We ran PET-OMat-S (machine-learned potential) on Al3PAs2 in I-4m2 and found that its volume is 22.6 Å³/atom.
We ran GGA-PBE on CaZn3O4 in Cm and found that its density is 4.565 g/cm³, its mean distance to the nearest neighbour is 2.025 Å, its lattice constant a is 12.32 Å, its lattice constant b is 3.422 Å, its lattice constant c is 5.866 Å and its β of the conventional cell is 117.9 °.
We ran SevenNet-0 (machine-learned potential) on Co2PtNiSi4 in Pm and found that its shear modulus (Hill average) is 54.63 GPa, its Young's modulus (Hill average) is 148.4 GPa, its Poisson's ratio (Hill average) is 0.359, its longitudinal speed of sound in a polycrystal is 5.603 km/s, its transverse speed of sound in a polycrystal is 2.630 km/s and its elastic Debye temperature is 377.6 K.
We ran PBE+D3(BJ) on Sc2HgS2Te2 in R3m and found that its volume is 28.2 Å³/atom.
We ran GGA-PBEsol on Na3Cu5O4 in Cm (-1.6% biaxial strain in the (001) plane) and found that its computed smallest direct gap is 0.837 eV.
When Ta2CSi in Pmmn (at 3 GPa) is calculated with GGA-PBE, the density of states within about 0.2 eV of the Fermi level is 0.526 states/eV per atom.
We ran r²SCAN on TiNbCu2 in P4mm and found that its volume is 14.6 Å³/atom.
We ran GGA-PBEsol on a sheet of GeSe and found that its mean in-plane Young's modulus of the sheet is 36.38 N/m.
When LiBO2 in P21/c (-1.5% biaxial strain in the (001) plane, other dimensions held) is calculated with GLLB-SC, the mean electron effective mass is 0.67 m_e.
We ran optB88-vdW on Ta4MoS8 in P-3m1 (+2.25% uniaxial strain along [0001]) and found that its density of states within about 0.4 eV of the Fermi level is 0.508 states/eV per atom, its energy relative to the unstrained cell is 1.627 meV/atom and its uniaxial stress, positive in tension is 1.152 GPa.
We ran SevenNet-0 (machine-learned potential) on HfZrGe2 in P4/mmm (remark: without LO-TO splitting) and found that its highest zone-center phonon frequency is 236 cm-1.
When InGa3N4 in Cm (+0.5% biaxial strain in the (100) plane) is calculated with LDA, the hole mass (harmonic mean over directions) is 0.276 m_e.
When AlB2-type TaB2 in P6/mmm is calculated with GGA-PBE, the resistivity times mean free path, ρλ (in the basal plane) is 5.884 10⁻¹⁶ Ω m² and the resistivity times mean free path, ρλ (along c) is 5.783 10⁻¹⁶ Ω m².
We ran MACE-MPA-0 (machine-learned potential) on Ag3BrI2 in P-3m1 and found that its shear modulus (Hill average) is 8.65 GPa, its Young's modulus (Hill average) is 24.03 GPa, its elastic constant C11 is 48.35 GPa, its elastic constant C12 is 30.66 GPa, its elastic constant C13 is 29.74 GPa and its elastic constant C33 is 47.23 GPa.
We ran PET-OMAD-S (machine-learned potential) on HfTaNb2N4 in P2/m and found that its lowest optical phonon at the zone centre (negative if imaginary) is -238.7 cm⁻¹.
When BaCaZr2O6 in Cmmm is calculated with rigid-ion Morse (force field), the volume is 14.2 Å³/atom.
We ran r²SCAN on YLuAl2O6 in P-3m1 (-2% biaxial strain in the (10-10) plane) and found that its hole mass (harmonic mean over directions) is 1.260 m_e, its energy relative to the unstrained cell is 9.423 meV/atom and its mean in-plane stress, positive in tension is -6.328 GPa.
We ran GGA-PBEsol on Ag3CdNiSe4 in P-43m (no spin) and found that its density of states within about 0.4 eV of the Fermi level is 0.768 states/eV per atom.
We ran GGA-PBE on Sc2AgSn in F-43m and found that its volume is 21.9 Å³/atom.
In experiments on unstrained RbZn4As3 (P4/mmm), the volume is 22.52 Å³/atom (200 K, diffraction). When RbZn4As3 in P4/mmm (+1.5% biaxial strain in the (001) plane) is calculated with LDA, the volume is 21.2 Å³/atom.
When SnSi9 in I-4 is calculated with HSE06@PBE, the computed smallest direct gap is 1.774 eV.
When PbBi2TiO6 in R3 (+1% biaxial strain in the (0001) plane) is calculated with GGA-PBEsol, the static dielectric constant is 46.4.
We ran HSE06@PBE on InGa2N3 in P63mc (-1.5% biaxial strain in the (0001) plane, other dimensions held) and found that its computed band gap is 1.57 eV.
Experimentally, YMnO3 (hexagonal YMnO3 type, P63cm) has an ordered moment of 3.5 μB (for Mn, neutron diffraction). We ran GGA-PBE on paraelectric hexagonal YMnO3 in P63/mmc and found that its largest spin moment on one atom is 3.166 μB.
When Co6AgNi in P-6m2 is calculated with LAK, the net magnetic moment is 1.48 μB/atom.
We ran PET-OMAD-S (machine-learned potential) on ZrSi5Ge5C in Cm (remark: without LO-TO splitting) and found that its highest zone-center phonon frequency is 713 cm-1.
We ran PBE0@PBE on B8N7Sb in Fmm2 and found that its computed band gap is 2.35 eV.
We ran GGA-PBEsol on RuNiCo in P3m1 (remark: doubtful) and found that its formation energy is 0.16 eV/atom.
We ran rigid-ion Morse (force field) on cubic perovskite BaTiO3 (-3.6% uniaxial strain along [111], other dimensions held) and found that its energy relative to the unstrained cell is 18.58 meV/atom and its uniaxial stress, positive in tension is -13.29 GPa.
When SrBiO3 in P21/c (+4.5% biaxial strain in the (001) plane) is calculated with GGA-PBEsol (remark: doubtful: the gap is so narrow that the bands may be inverted), the hole mass (harmonic mean over directions) is 0.990 m_e.
When GeGa3SbS7 in P3m1 is calculated with r²SCAN (remark: doubtful: it includes the strain energy of another functional's geometry), the formation energy is -0.45 eV/atom.
We ran GGA-PBEsol on LiTiPt2 in Fm-3m and found that its lattice constant a is 6.079 Å, its density is 13.15 g/cm³ and its mean distance to the nearest neighbour is 2.632 Å.